DFT results

PBEsol gives ZnTiCl6 [R-3, #148] an effective mass of electrons of 1.55 mₑ.
r2SCAN+D3(BJ) predicts that WMo3SSe7 [Pm, #6] has a theoretical band-gap energy of 0.94 eV.
vdW-DF-cx gives HgPbSe2 [P-4m2, #115] (remark: doubtful: the gap is so narrow that the bands may be crossed or inverted) a theoretical smallest direct gap of 0.735 eV.
Experimentally, ZnS (P63mc) has a volume of 19.81 Å³/atom (diffraction). r2SCAN predicts that wurtzite ZnS [P63mc] has an average volume per atom of 19.6 Å³/atom.
MACE-MPA-0 (machine-learned potential) predicts that Hf2Re3Fe [R-3m] has an average volume per atom of 16.7 Å³/atom.
SevenNet-l3i5 (machine-learned potential) predicts that Al2SbAs [P-6m2, #187] has an E_f of -0.12 eV per atom.
MACE-MPA-0 (machine-learned potential) predicts that FePbGe [Ima2, #46] has a bulk modulus B of 70 GPa.
SevenNet-0 (machine-learned potential) predicts that Fe2Ge4SeTe5 [C2/m, #12] has a lowest zone-center optical phonon frequency (negative if imaginary) of 32.02 cm⁻¹.